Computed values

Task: estimate the mBEEF result for CaLaAl4 (space group F-43m).
Answer: volume per atom 21.7 Å³/atom

Task: estimate the rev-vdW-DF2 result for TiPt2S3Se3 (space group P3m1) (+0.8% biaxial strain in the (0001) plane).
Answer: calculated bandgap energy 0.00 eV

Q: What does r2SCAN+D3(BJ) give for triclinic tetrathiafulvalene (C6H4S4) (at 1 GPa)?
A: The unit-cell edge length a is 7.577 Å, the cell length b is 8.202 Å, the lattice parameter c is 12.43 Å, the density is 1.835 g cm⁻³, the mean NN distance is 1.306 Å and the shortest C–neighbor distance in the first coordination shell is 1.078 Å.
Measurements on C6H4S4 (P-1) find a = 8.31, b = 12.78, c = 7.958 Å (100 K, X-ray diffraction, on the paper's own axes).

Q: What does GLLB-SC give for scheelite-type PbWO4 (space group I4_1/a)?
A: The calculated bandgap energy is 5.16 eV.
Measurements on it find an optical gap of 4.2 eV (room-temperature reflectance maximum).

Q: What does SevenNet-0 (machine-learned potential) give for V2NbCo3 (space group P4/mmm) (remark: doubtful: it relaxed to a cell whose proportions differ from the given one's by over 8%)?
A: The Hill-averaged shear modulus GH is 25.84 GPa, the aggregate Young's modulus Y (VRH) is 73.70 GPa, the second-order elastic constant C11 is 169.0 GPa, the second-order elastic constant C12 is 158.5 GPa, the second-order elastic constant C13 is 166.6 GPa and the second-order elastic constant C33 is 206.0 GPa.

Q: What does LDA give for ZrTa2Fe3 (space group P4/mmm) (spins ferromagnetic) (remark: doubtful: it includes the strain energy of another functional's geometry)?
A: The formation enthalpy is -0.25 eV/atom.

Q: What does mBEEF give for Cu2MnZrS4 (space group Fmm2)?
A: The net magnetic moment μ is 0.00 μB per atom.

Q: What does AM05 give for AuSb2 (space group Fm-3m)?
A: The mean density of states in a window of roughly ±0.2 eV centred on EF is 0.328 states/eV per atom and the average vF is 11.19 10⁵ m/s.

Q: What does r²SCAN give for PbSiC2 (space group Pmm2) (at 2 GPa)?
A: The mean density of states in a window of roughly ±0.2 eV centred on EF is 0.306 states/eV per atom.

Q: What does r²SCAN give for TaNiB (space group Cmcm) (at 2 GPa)?
A: The mean density of states in a window of roughly ±0.2 eV centred on EF is 0.322 states/eV per atom.

Q: What does r²SCAN give for Zr8Co3Cu (space group C222) (-1% biaxial strain in the (010) plane)?
A: The volume per atom is 18.3 Å³/atom.

Task: estimate the r2SCANh result for InNbP2O8 (space group C2/m).
Answer: calculated bandgap energy 3.08 eV

Task: estimate the r²SCAN result for ZrFeRhGa (space group F-43m).
Answer: unit-cell edge length a 6.153 Å, density 9.114 g cm⁻³ and mean NN distance 2.665 Å

Task: estimate the PET-OMat-S+D3(BJ) (machine-learned potential) result for SO3 (space group P21/c).
Answer: volume per atom 13.5 Å³/atom
Measurements on it find a volume of 13.78 Å³/atom (diffraction).

Task: estimate the r²SCAN result for rhombohedral KNbO3 (space group R3m) (-3% biaxial strain in the (11-20) plane) (remark: doubtful).
Answer: directionally averaged hole effective mass (harmonic mean) 1.497 m_e

Task: estimate the PBEsol result for BaMg2Ag3 (space group P4/mmm).
Answer: Hill-averaged shear modulus GH 20.09 GPa, aggregate Young's modulus Y (VRH) 53.10 GPa, second-order elastic constant C11 54.96 GPa, second-order elastic constant C12 39.60 GPa, second-order elastic constant C13 46.16 GPa and second-order elastic constant C33 91.77 GPa

Q: What does r²SCAN give for tetragonal CaTiO3 (space group I4/mcm)?
A: The calculated bandgap energy is 2.74 eV.
In the lab, CaTiO3 (Pnma) shows a band gap of 3.51 eV (powder, 295 K, UV-vis).

Q: What does PBEsol+DMFT give for CoNiV2Sb4 (space group P-3m1)?
A: The largest persistent d-electron local moment in the paramagnet is 0.697 μB, the maximum instantaneous local moment of a d shell is 2.119 μB and the quasi-particle mass in units of the bare band mass is 1.531.

Q: What does LDA give for CrGaSe3 (space group P2_1/m) (no spin)?
A: The calculated bandgap energy is 0.00 eV.

Q: What does revPBE0 give for Mg8SSe7 (space group P3m1)?
A: The calculated smallest valence-to-conduction band gap at the same k-point is 4.516 eV.

Q: What does r2SCAN+SOC give for Mg3Au4Al (space group I4/mmm)?
A: The calculated bandgap energy is 0.00 eV.

Q: What does r²SCAN give for Sc2S3 (space group Fddd) (-1.2% biaxial strain in the (001) plane) (remark: doubtful)?
A: The electron effective mass m* is 0.46 m_e.

Q: What does PBEsol+D3 give for Na2HI (space group P4/mmm)?
A: The calculated smallest valence-to-conduction band gap at the same k-point is 3.005 eV.

Q: What does PBEsol give for Li3NbO4 (space group I-42m)?
A: The calculated bandgap energy is 5.31 eV.

Task: estimate the PBEsol result for CrN (space group I4/mmm) (+2% biaxial strain in the (110) plane, other dimensions held).
Answer: net magnetic moment μ 0.00 μB per atom

Q: What does PBEsol give for AlIn5P6 (space group P31m)?
A: The electron effective mass m* is 0.08 m_e.

Task: estimate the r²SCAN result for Ba4Rh2AuZn (space group P-6m2).
Answer: calculated bandgap energy 0.00 eV

Q: What does r²SCAN give for Sr2SnO2S2 (space group C2/m)?
A: The formation enthalpy is -2.16 eV/atom.

Q: What does MGGAC give for CaPb2O5 (space group P-1)?
A: The strong optical absorption onset E_onset at 10 μm⁻¹ is 2.446 eV, the reflectivity at 589 nm is 17.87 %, the index of refraction n for 589 nm light is 2.416, the extinction coefficient at 589 nm is 0.311, the index of refraction n for 193 nm light is 1.704 and the extinction coefficient at 193 nm is 0.649.

Task: estimate the rMS-RPBEl result for YSc4InN6 (space group P3m1).
Answer: directionally averaged hole effective mass (harmonic mean) 0.401 m_e

Q: What does PBEsol give for Hg3ZnSe4 (space group Amm2)?
A: The calculated bandgap energy is 0.00 eV.

Task: estimate the PET-MAD-S 1.6 (machine-learned potential) result for luzonite (Cu3AsS4) (at 1.5 GPa).
Answer: volume per atom 17.8 Å³/atom
Measurements on Cu3AsS4 (Pmn21) at ambient pressure find a volume of 18.37 Å³/atom (diffraction).